Calculated properties

1. tellurobismuthite (Bi₂Te₃), -3% uniaxial strain parallel to [11-20]: rVV10 (remark: without LO-TO splitting) maximum zone-center phonon frequency (no LO-TO splitting) 136 cm^-1 [observed: unstrained Bi2Te3 (rhombohedral, R-3m): highest zone-centre phonon = 133 cm⁻¹ (300 K, Raman)]
2. BaLa₂Co [R3m]: HSE06 (remark: without LO-TO splitting) maximum zone-center phonon frequency (no LO-TO splitting) 150 cm^-1
3. BaSrMg2 [P4/mmm]: PBEsol polycrystalline longitudinal elastic wave velocity v_l 3.375 km/s, S-wave velocity of the polycrystalline material 1.953 km/s, Debye temperature derived from elastic moduli 193.4 K
4. WRu [Pm-3m], same cell size and shape as TiRu: PBEsol+SOC (remark: doubtful) maximum site-projected spin moment 0.357 μ_B
5. Mg₃GeS₄ [I-42m]: r2SCAN+rVV10 computed minimum direct band gap 2.254 eV
6. Rb₂KAt₃ [P-3m1]: PBEsol lowest optical-branch frequency at the BZ center (negative for an imaginary mode) 31.25 cm^-1, one-third of the trace of the high-frequency dielectric tensor 3.229, static refractive index n(0) averaged over directions 1.797, extraordinary minus ordinary refractive index 0.002
7. GaAl₂As₃ [I-4m2], external pressure of 3 GPa: WC computed band-gap energy 1.39 eV
8. PdTl₂F₆ [Fm-3m], -0.75% uniaxial strain parallel to [110]: PET-MAD-S 1.6 (machine-learned potential) ΔE vs. the undeformed cell 0.089 meV per atom, σ (uniaxial, tension positive) -0.205 GPa
9. MoNi₃Al₂ [P4/mmm]: BEEF-vdW (remark: without LO-TO splitting) maximum zone-center phonon frequency (no LO-TO splitting) 318 cm^-1
10. B1 BaTe, (110)-plane biaxial strain: +3%, cell clamped out of plane: GW (G0W0 from PBE) computed minimum direct band gap 2.991 eV
11. MgCd₂S₂Te [P3m1], under biaxial strain of +3% in the (0001) plane: r2SCAN ΔE vs. the undeformed cell 13.31 meV per atom, average of the two in-plane principal stresses (tension taken as positive) 2.499 GPa
12. TaV₄ [I4/m]: r2SCAN mean atomic volume 14.3 Å^3/atom
13. OsRuP₄ [P2/m]: PBEsol formation energy from the elements -0.65 eV atom⁻¹
14. BaCaBiSbO₆ [R3]: SOGGA11 computed minimum direct band gap 2.958 eV
15. MnCo₂Al [Fm-3m], under biaxial strain of +2.4% in the (111) plane: r2SCAN computed band-gap energy 0.00 eV
16. ordered Zr₀.₅Ti₀.₅TaGe [I4mm]: MACE-MPA-0 (machine-learned potential) mean atomic volume 18.1 Å^3/atom
17. CdSnAs₂ [P-4m2], under biaxial strain of -1.2% in the (001) plane: mBEEF ΔE vs. the undeformed cell 1.690 meV per atom, average of the two in-plane principal stresses (tension taken as positive) -0.960 GPa
18. ordered Cd₀.₈Zn₀.₂Te [I-4m2]: HSE06 formation energy from the elements -0.60 eV atom⁻¹
19. KNa₂Au₃SbP [R3m]: WC (remark: doubtful: the gap is so narrow that the bands may be crossed or inverted) computed minimum direct band gap 0.416 eV
20. TaPt₈ [I4/mmm], under uniaxial strain of +1.6% in the [100] direction, other dimensions fixed: r2SCAN average DOS within approximately ±0.2 eV of the Fermi level 0.840 states/eV per atom, ΔE vs. the undeformed cell 4.443 meV per atom, σ (uniaxial, tension positive) 5.580 GPa
21. ordered Ga₀.₅Al₀.₅As [P2₁/m]: LDA mean atomic volume 22.7 Å^3/atom
22. TiSe2I2 [C2/m]: HSE06+D3 (remark: without LO-TO splitting) maximum zone-center phonon frequency (no LO-TO splitting) 357 cm^-1
23. Ba₂SrAs₂O₈ [R-3m]: HSE06 computed minimum direct band gap 6.454 eV
24. KRhS₂ [P-3m1]: PBEsol (remark: doubtful: two programs disagree under PBEsol) directionally averaged lattice thermal conductivity κ_L at room temperature 14.15 W/m-K, orientation-averaged phonon thermal conductivity at room temperature for isotopically pure material 14.42 W/m-K
25. ordered ZnS₀.₅Se₀.₂₅Te₀.₂₅ [Cm]: PBEsol hole effective mass (harmonic mean over directions) 0.309 m0, shear modulus (VRH average) 28.70 GPa, VRH-averaged elastic modulus E 75.06 GPa, VRH Poisson's ratio 0.308, polycrystalline longitudinal elastic wave velocity v_l 4.539 km/s
26. W₃Fe [Fm-3m]: OFR2 (remark: not the ground state) magnetization M 0.47 μ_B/atom
27. Al7P4As3 [R3]: PBEsol mean atomic volume 21.4 Å^3/atom
28. ZrAgAl [P-6m2], -0.75% uniaxial strain parallel to [0001]: MACE-MPA-0 (machine-learned potential) lowest optical-branch frequency at the BZ center (negative for an imaginary mode) 93.30 cm^-1
29. ordered AlP₀.₂As₀.₈ [I-4m2]: r2SCAN (remark: without LO-TO splitting) maximum zone-center phonon frequency (no LO-TO splitting) 439 cm^-1
30. Cs₅AgI₄ [I4/mmm]: GW (G0W0 from r2SCAN) computed band-gap energy 3.77 eV
31. Ti₃In₂ [R-3m]: SCAN+rVV10 magnetization M 0.49 μ_B/atom
32. ordered In₀.₈Ga₀.₂As [Imm2], under uniaxial strain of -3% in the [100] direction, other dimensions fixed: PET-OMAD-S (machine-learned potential) ΔE vs. the undeformed cell 7.536 meV per atom, σ (uniaxial, tension positive) -3.043 GPa